DFT results

Q: What does r2SCAN, harmonic give for tetragonal SrTiO3 (I4/mcm)?
A: The min ω_opt(Γ) (r2SCAN, < 0 if imaginary) is -86 cm⁻¹, the maximum Γ-point phonon frequency ω_max (r²SCAN, no non-analytic term correction) is 835 cm⁻¹, the r2SCAN frequency of the softest cell-doubling mode (imaginary shown as negative) is 66 cm⁻¹, the wavenumber of the largest imaginary mode at the r²SCAN level (written as negative, 0 if absent) is -86 cm⁻¹ and the upper limit of the r2SCAN phonon spectrum is 835 cm⁻¹.
Experimentally, SrTiO3 (cubic perovskite, Pm-3m) has a highest zone-centre phonon of 544 cm⁻¹ (single crystal, 300 K, infrared ellipsometry).